[r²SCAN] TiTa (space group Pmmn): calculated VBM–CBM gap = 0.0 eV
[GGA-PBEsol] SnPbSi2O8 (space group Pmmm) (remark: doubtful: it includes the strain energy of another functional's geometry): formation energy from the elements = -1.7 eV/atom
[GGA-PBEsol] hexagonal close-packed rhenium (remark: doubtful): average band velocity magnitude at EF = 5.165 10⁵ m/s
[GGA-PBE] RbLi6BiO6 (space group R-3m), on the lattice of KLi6BiO6 (remark: without LO-TO splitting): highest Γ-point phonon frequency = 553 cm⁻¹
[HSE06] CdI2-type tin diselenide, -2.25% uniaxial strain along [0001], other dimensions held: calculated VBM–CBM gap = 0.7 eV [lab value: unstrained SnSe2 (P-3m1): band gap 1.02 eV]
[BLYP] ordered GeS1.75Se0.25 (space group R3m) (remark: doubtful: the gap is so narrow that the bands may be crossed or inverted): calculated minimum direct energy gap = 0.118 eV
[r²SCAN] L10 iron palladium (space group P4/mmm), at 7.5 GPa: total magnetic moment per atom = 1.7 μ_B/atom [lab value: FePd (alloy, Fm-3m) at ambient pressure: saturation moment per atom 1.685 μB (magnetic induction)]
[GLLB-SC] ordered Hf0.25Zr0.75O2 (space group P-4m2): calculated minimum direct energy gap = 7.317 eV
[GGA-PBEsol] Sn3Si3C4Ge2 (space group Cm): average volume per atom = 16 Å³ per atom
[Buckingham (force field)] TiO2 (space group P3221), -1.6% uniaxial strain along [1-100]: average volume per atom = 21 Å³ per atom [lab value: unstrained TiO2 (P42/mnm): volume 10.41 Å³/atom (diffraction)]
[GGA-PBEsol] Mg3SbBi (space group P3m1), +0.8% biaxial strain in the (0001) plane: average volume per atom = 27 Å³ per atom
[GGA-PBE] ordered Sn0.75Si0.25O2 (space group P2) (remark: doubtful): hole effective mass (harmonic mean over directions) = 2.256 m₀